| compound | space group | functional | mean atomic volume [Å^3/atom] | measured |
|---|---|---|---|---|
| MgO | F-43m | PBEsol+D3(BJ) | 12.0 | MgO (Fm-3m): volume = 9.28 Å³/atom (77 K, diffraction) |
| FeCoB | Fmmm | MACE-MPA-0 (machine-learned potential) | 8.9 | - |